Computed values

Task: estimate the DFT-PBE result for Mo2FeGe2 [Pnnm].
Answer: a 9.214 Å, unit cell dimension b 11.09 Å and lattice constant c 2.830 Å

Q: What does DFT-r2SCAN give for orthorhombic Na₄SeSO₈ [F222, No. 22]?
A: The a is 5.986 Å, the unit cell dimension b is 9.914 Å, the lattice constant c is 12.41 Å, the density is 2.984 g/cm3, the average nearest-neighbor distance ⟨dNN⟩ is 1.783 Å and the shortest Na–X distance (X in the first shell) is 2.289 Å.

Q: What does DFT-r2SCAN give for orthorhombic NbTa₆C₇ [Immm, No. 71] ((010)-plane biaxial strain: +1%)?
A: The a is 3.185 Å, the unit cell dimension b is 4.456 Å, the lattice constant c is 22.32 Å, the density is 13.24 g/cm3, the average nearest-neighbor distance ⟨dNN⟩ is 2.228 Å and the shortest Ta–X distance (X in the first shell) is 2.228 Å.

Task: estimate the DFT-r2SCAN result for monoclinic InAlScYN₄ [Cm, No. 8] (ε_[001] = -2.4%, uniaxial).
Answer: a 10.66 Å, unit cell dimension b 3.196 Å, lattice constant c 5.646 Å, density 5.775 g/cm3, average nearest-neighbor distance ⟨dNN⟩ 2.145 Å and shortest Al–X distance (X in the first shell) 1.967 Å

Task: estimate the rev-vdW-DF2 result for monoclinic PdSeS [P2₁/c, No. 14] ((001)-plane biaxial strain: +1%).
Answer: a 5.813 Å, unit cell dimension b 7.470 Å, lattice constant c 5.661 Å, density 5.877 g/cm3, average nearest-neighbor distance ⟨dNN⟩ 2.305 Å and shortest Pd–X distance (X in the first shell) 2.377 Å

Q: What does DFT-PBE give for orthorhombic BiSeCl [Pnma, No. 62]?
A: The a is 12.88 Å, the unit cell dimension b is 4.158 Å, the lattice constant c is 7.804 Å, the density is 5.138 g/cm3, the average nearest-neighbor distance ⟨dNN⟩ is 2.861 Å and the shortest Bi–X distance (X in the first shell) is 2.817 Å.

Task: estimate the DFT-r2SCAN result for CaCu2O2 [I41/amd] (+1.6% uniaxial strain along [110]).
Answer: a 5.270 Å, lattice constant c 9.512 Å, density 5.009 g/cm3, average nearest-neighbor distance ⟨dNN⟩ 1.932 Å, shortest Ca–X distance (X in the first shell) 2.274 Å and largest Ca–ligand distance in the first coordination shell 2.274 Å

Task: estimate the DFT-PBEsol result for rhombohedral ZrTaSi₂ [R3̄m, No. 166].
Answer: a 3.691 Å, lattice constant c 18.04 Å, density 7.686 g/cm3, average nearest-neighbor distance ⟨dNN⟩ 2.585 Å, shortest Zr–X distance (X in the first shell) 2.655 Å and largest Zr–ligand distance in the first coordination shell 2.655 Å

Task: estimate the DFT-PBE result for rock-salt TaC [Fm-3m] (at 5 GPa).
Answer: a 4.452 Å, density 14.52 g/cm3, average nearest-neighbor distance ⟨dNN⟩ 2.226 Å, shortest C–X distance (X in the first shell) 2.226 Å, largest C–ligand distance in the first coordination shell 2.226 Å and ΔV/V0 -1.488 %
In experiments on TaC (Fm-3m) at ambient pressure, the density is 14.4 g/cm³ (X-ray). In experiments on TaC (fcc, Fm-3m) at ambient pressure, a = 4.46 Å.

Q: What does DFT-PBE give for La3Si2 [P4/mbm] (-1.5% biaxial strain in the (110) plane)?
A: The a is 7.934 Å, the lattice constant c is 4.374 Å, the density is 5.706 g/cm3, the average nearest-neighbor distance ⟨dNN⟩ is 2.898 Å, the shortest Si–X distance (X in the first shell) is 2.419 Å and the largest Si–ligand distance in the first coordination shell is 2.494 Å.
In the lab, unstrained La3Si2 (P4/mbm) shows a = 7.87, c = 4.5 Å and a density of 5.633 g/cm³ (X-ray).

Q: What does DFT-PBEsol give for orthorhombic NiFeB₂ [Pmn2₁, No. 31]?
A: The a is 3.071 Å, the unit cell dimension b is 5.096 Å, the lattice constant c is 3.931 Å, the density is 7.351 g/cm3, the average nearest-neighbor distance ⟨dNN⟩ is 1.959 Å and the shortest Ni–X distance (X in the first shell) is 2.108 Å.

Q: What does DFT-r2SCAN give for rhombohedral SnSi₆C₇ [R3m, No. 160]?
A: The a is 3.149 Å, the lattice constant c is 54.30 Å, the density is 3.968 g/cm3, the average nearest-neighbor distance ⟨dNN⟩ is 1.893 Å, the shortest C–X distance (X in the first shell) is 1.838 Å and the largest C–ligand distance in the first coordination shell is 2.044 Å.

Task: estimate the DFT-PBEsol result for CuInW2O8 [C2/c] (+1.2% biaxial strain in the (100) plane).
Answer: a 9.428 Å, unit cell dimension b 11.77 Å, lattice constant c 5.039 Å, density 8.008 g/cm3, average nearest-neighbor distance ⟨dNN⟩ 1.903 Å and shortest In–X distance (X in the first shell) 2.136 Å
In experiments on CuInW2O8 (C2/c), a = 9.658, b = 11.65, c = 4.986 Å (X-ray diffraction, on the paper's own axes).

Q: What does DFT-PBE give for orthorhombic ZnLiF₃ [Cmcm, No. 63] (under 16 GPa pressure)?
A: The a is 2.791 Å, the unit cell dimension b is 9.099 Å, the lattice constant c is 7.142 Å, the density is 4.736 g/cm3 and the average nearest-neighbor distance ⟨dNN⟩ is 1.975 Å.

Task: estimate the DFT-PBEsol result for tetragonal Ti₂Y₂O₅S₂ [I4/mmm, No. 139] (under 12 GPa pressure).
Answer: a 3.677 Å, lattice constant c 22.08 Å, density 4.646 g/cm3, average nearest-neighbor distance ⟨dNN⟩ 2.100 Å, shortest O–X distance (X in the first shell) 1.770 Å and largest O–ligand distance in the first coordination shell 1.897 Å
Experimentally, Ti2Y2O5S2 (I4/mmm) at ambient pressure has a = 3.77, c = 22.806 Å (powder diffraction).

Task: estimate the DFT-PBEsol result for hexagonal TaSiC₂ [P6₃mc, No. 186] (ε_[11̄00] = -0.75%, uniaxial).
Answer: a 3.174 Å, lattice constant c 11.06 Å, density 7.981 g/cm3, average nearest-neighbor distance ⟨dNN⟩ 1.950 Å, shortest Ta–X distance (X in the first shell) 2.037 Å and largest Ta–ligand distance in the first coordination shell 2.155 Å

Q: What does PBE+D3(BJ) give for Mg2ZnCl6 [C2/m] (-1% biaxial strain in the (100) plane)?
A: The a is 6.240 Å, the unit cell dimension b is 10.67 Å, the lattice constant c is 6.141 Å, the density is 2.808 g/cm3, the average nearest-neighbor distance ⟨dNN⟩ is 2.475 Å and the shortest Mg–X distance (X in the first shell) is 2.488 Å.

Task: estimate the DFT-PBE result for HfTiMo2CN3 [P3m1].
Answer: a 2.947 Å, lattice constant c 11.35 Å, density 9.187 g/cm3, average nearest-neighbor distance ⟨dNN⟩ 2.189 Å, shortest Ti–X distance (X in the first shell) 2.163 Å and largest Ti–ligand distance in the first coordination shell 2.175 Å

Task: estimate the PBE+U result for monoclinic Cd₂Eu₂As₃ [C2/m, No. 12].
Answer: a 16.50 Å, unit cell dimension b 4.490 Å, lattice constant c 12.43 Å and lattice angle β of the conventional cell 126.5 °
Experiment gives it a = 16.402, b = 4.445, c = 12.311 Å (single crystal, single-crystal X-ray diffraction, on the paper's own axes).

Task: estimate the DFT-r2SCAN result for monoclinic Pt₈Ge₃Si₅ [Pm, No. 6].
Answer: a 5.665 Å, unit cell dimension b 7.300 Å, lattice constant c 6.037 Å, density 12.77 g/cm3, average nearest-neighbor distance ⟨dNN⟩ 2.430 Å and lattice angle β of the conventional cell 90.22 °

Q: What does PBE+D3(BJ) give for monoclinic AsPN₂Cl₄ [Cm, No. 8] (ε_[010] = +3%, uniaxial)?
A: The a is 6.681 Å, the unit cell dimension b is 11.84 Å, the lattice constant c is 4.960 Å, the density is 2.334 g/cm3, the average nearest-neighbor distance ⟨dNN⟩ is 1.861 Å and the shortest As–X distance (X in the first shell) is 1.743 Å.

Q: What does rev-vdW-DF2 give for orthorhombic AlB₅N₆ [Amm2, No. 38]?
A: The a is 6.607 Å, the unit cell dimension b is 2.593 Å, the lattice constant c is 13.76 Å, the density is 2.325 g/cm3 and the average nearest-neighbor distance ⟨dNN⟩ is 1.476 Å.

Task: estimate the DFT-PBEsol result for B1 HfC (under 3 GPa pressure).
Answer: a 4.599 Å, density 13.01 g/cm3, average nearest-neighbor distance ⟨dNN⟩ 2.299 Å and mean Hf-site bond distance (CN = 6) 2.299 Å
In the lab, HfC (B1, Fm-3m) at ambient pressure shows a = 4.628 Å. In the lab, HfC (NaCl type, Fm-3m) at ambient pressure shows a density of 12.52 g/cm³ (X-ray).

Q: What does DFT-PBEsol give for orthorhombic NiCoB [Fmmm, No. 69] (under 8 GPa pressure)?
A: The a is 4.109 Å, the unit cell dimension b is 6.884 Å, the lattice constant c is 6.928 Å, the density is 8.706 g/cm3, the average nearest-neighbor distance ⟨dNN⟩ is 2.079 Å and the shortest B–X distance (X in the first shell) is 2.055 Å.